First-principles data

HSE06 predicts that ScAl3N4 (space group P-43m) has an average volume per atom of 11.4 Å3/atom.
r²SCAN predicts that LaAu2Hg2 (space group I4/mmm) has an average volume per atom of 23.9 Å3/atom.
In experiments on unstrained V2MoO8 (Cmm2), the volume is 13.18 Å³/atom (diffraction). PET-OMAD-S (machine-learned potential) predicts that V2MoO8 (space group Cmm2) (+1% biaxial strain in the (010) plane) has an average volume per atom of 13.1 Å3/atom.
SevenNet-l3i5 (machine-learned potential) predicts that rhombohedral ZrPbAl2O6 (space group R3) (R3 site ordering, fraction of unlike pairs = 100%) has an average volume per atom of 11.2 Å3/atom.
HSE06 predicts that rhombohedral MgCd4STe4 (space group R3m) has an average volume per atom of 32.9 Å3/atom.
r²SCAN predicts that orthorhombic Al5MoTi6 (space group Cmmm) has an average volume per atom of 15.9 Å3/atom.
As measured, Sb2Se3 (Pnma) at ambient pressure has a volume of 27.09 Å³/atom (diffraction). GGA-PBEsol gives rhombohedral Sb2Se3 (space group R-3m) (under 2 GPa) an average volume per atom of 23.8 Å3/atom.
vdW-DF-C09 predicts that tetragonal Al5NiRh4 (space group P4/mmm) has an average volume per atom of 13.1 Å3/atom.